Computed values

Cu2CdSnTeS3 [Cm, #8]; r²SCAN; volume: 23.2 Å³ per atom
La3MgO [Pm-3m, #221]; r2SCAN+rVV10; volume: 26.6 Å³ per atom
YMn2B6 [Immm, #71]; r²SCAN; volume: 9.1 Å³ per atom
chalcopyrite MgSiP2 [I-42d]; HSE06+D3; volume: 20.0 Å³ per atom; vs lab value: volume 20.65 Å³/atom (diffraction)
Ta2Nb2C3 [C2/m, #12]; r²SCAN; volume: 12.5 Å³ per atom
Sc2RuZn3 [P6_3/mmc, #194]; r²SCAN; volume: 16.2 Å³ per atom
SrMnS2 [Pnma, #62]; r2SCAN+rVV10; volume: 22.9 Å³ per atom
ZrCuSi2 [P4/nmm]; r²SCAN; volume: 15.5 Å³ per atom
Sc4AsTe3 [P-3m1, #164]; r2SCAN+rVV10; volume: 23.9 Å³ per atom
In5SnSb3Te [C2221]; r2SCAN+rVV10; volume: 35.1 Å³ per atom
RbIn [R-3m, #166]; r2SCAN+rVV10; volume: 52.2 Å³ per atom
FePSe [P2_1/c, #14]; r²SCAN; volume: 14.4 Å³ per atom
Ruddlesden-Popper K3Mn2F7; HSE; volume: 15.9 Å³ per atom
Ca2GeO4 [P21/c]; r²SCAN; volume: 13.1 Å³ per atom; vs lab value: Ca2GeO4 (Pnma): volume 14.46 Å³/atom (295 K, diffraction)
InSb2Se4 [R-3m, #166]; r2SCAN+rVV10; volume: 26.3 Å³ per atom
Nd2CoN3 [Immm, #71]; r²SCAN; volume: 13.9 Å³ per atom
HgSO4 [Pmn21]; r2SCAN+D4; volume: 12.7 Å³ per atom; vs lab value: volume 12.59 Å³/atom (diffraction)
Zr5In4 [P6_3/mcm, #193]; GGA-PBEsol; volume: 21.7 Å³ per atom
HgPt2S3 [P-3m1, #164]; r²SCAN; volume: 19.4 Å³ per atom
LaCoNiAs2 [I-4m2, #119], no spin; r²SCAN; volume: 17.5 Å³ per atom
Nb2GaC MAX phase; r²SCAN; volume: 14.4 Å³ per atom
Ga4GeO7 [Pmn2_1, #31]; r²SCAN; volume: 14.4 Å³ per atom
MoCr3 [Cmcm, #63]; LDA; volume: 12.0 Å³ per atom
ThPtAl [P-62m, #189]; r²SCAN; volume: 21.3 Å³ per atom
Ta5Ge3B [P6_3/mcm, #193]; r²SCAN; volume: 15.1 Å³ per atom
Ca2MnO4 [I4/mmm, #139]; r²SCAN; volume: 11.5 Å³ per atom
Cu2InAlTe4 [I-4, #82]; HSE; volume: 29.1 Å³ per atom
Ca3Ru4Ge4 [I-43m, #217]; r²SCAN; volume: 19.6 Å³ per atom
Sr4HfO6 [R-3c, #167]; r²SCAN; volume: 15.7 Å³ per atom
β-MoB [Cmcm, #63]; optB86b-vdW; volume: 10.3 Å³ per atom; vs lab value: MoB (I41/amd): volume 10.23 Å³/atom (diffraction)
Sn2Sb2Se5 [P-3m1, #164]; r2SCAN+rVV10; volume: 27.0 Å³ per atom
CsTlTe5 [Cmcm]; r2SCAN+rVV10; volume: 38.2 Å³ per atom